First-principles data

Compound; Symmetry; System; Functional; Remark; Atomic volume [Å³ per atom]; experiment
AgCu₂Au; #123; -; EAM (force field); -; 14.6; -
SnLaSbO₆; #149; -; DFT-PBEsol; -; 14.2; -
MoWY₂Ge₂C; #8; -; DFT-PBEsol; -; 17.6; -
SrHOCl; #12; -; DFT-PBEsol; -; 18.2; -
Bi₂Ti₃ScP₂; #156; P3m1 ordering, 24% unlike pairs; DFT-r2SCAN; -; 19.7; -
Pb₂InPd₂RuMg₃; #38; -; HISS; -; 19.2; -
Zn₄MgSTe₄; #119; under uniaxial strain of +4.5% in the [110] direction; SevenNet-0 (machine-learned potential); -; 28.7; -
Zn₂Mg₂CdSeTe₄; #8; -; DFT-r2SCAN; -; 30.5; -
Pt₂Hf₂S₆TeSe; #1; -; r2SCAN+D3(BJ); -; 21.7; -
FeIn4; Im-3m; -; MS-B86bl; -; 23.3; -
HfNi2Al5; I4/mmm; -4.5% biaxial strain in the (001) plane; DFT-PBEsol; -; 13.4; -
Ga3AlTeSe3; P3m1; +1.5% biaxial strain in the (0001) plane; CHGNet 0.3.0+D3(BJ) (machine-learned potential); -; 25.4; -
PuO; #166; under uniaxial strain of +0.8% in the [1-100] direction; MACE-MPA-0 (machine-learned potential); -; 15.3; -
C₆H₄ClN₃; #2; pressure: 0.5 GPa; r2SCAN+rVV10; -; 9.9; C6H4ClN3 (P-1) at ambient pressure: volume = 10.63 Å³/atom (100 K, diffraction)
NiO₂F; #20; -; DFT-r2SCAN; -; 9.3; -
InAl3As2P2; P3m1; -0.5% uniaxial strain along [11-20]; GFN1-xTB (tight binding); -; 22.6; -
Ni₂Co₃CuTa₂; #65; -; DFT-HSE06; -; 11.9; -
Pb3ZnSeTe3; P3m1; -; MS2; -; 37.9; -
PtLaCd₂; #63; -; DFT-r2SCAN; -; 23.3; -
BiCuCo; #216; -; DFT (LDA); doubtful; 17.2; -
NiCo₃Fe₄; #47; -; DFT-PBEsol; -; 11.0; -
IAtCl₂; #2; -; PET-MAD-S 1.6+D3(BJ) (machine-learned potential); -; 34.8; -
Pb₄H₆Cl₁₀Si₄; #2; pressure: 1.5 GPa; HSE06+D3; -; 23.0; -
Fe₂SrO₄; #74; -; DFT-HSE06; -; 12.7; Fe2SrO4 (P21/c): volume = 14.32 Å³/atom (diffraction)
HfCe₂O₆; #164; under uniaxial strain of -3% in the [0001] direction; DFT-PBEsol; -; 12.2; -
Zr2FeIn3; P63/mmc; -; MACE-MPA-0 (machine-learned potential); not the ground state; 20.3; -
AlGa₇N₈; #8; pressure: 8 GPa; GFN1-xTB (tight binding); -; 12.0; -
Sn₂Si₄C₅Ge; #25; pressure: 15 GPa; DFT-r2SCAN; -; 12.4; -
Zn₂Cu₂Ca₃P₄; #164; -; r2SCAN0; -; 18.7; volume = 18.71 Å³/atom (diffraction)
RaCrS2; P4/nmm; spins alternating (100) planes; DFT-r2SCAN; -; 25.4; -
Lu₂O₃ (lutetia); #63; -; DFT-r2SCAN; -; 12.6; Lu2O3 (I213): volume = 13.94 Å³/atom (diffraction)
CuLiSr₂P₂; #25; -; DFT-PBEsol; -; 20.9; -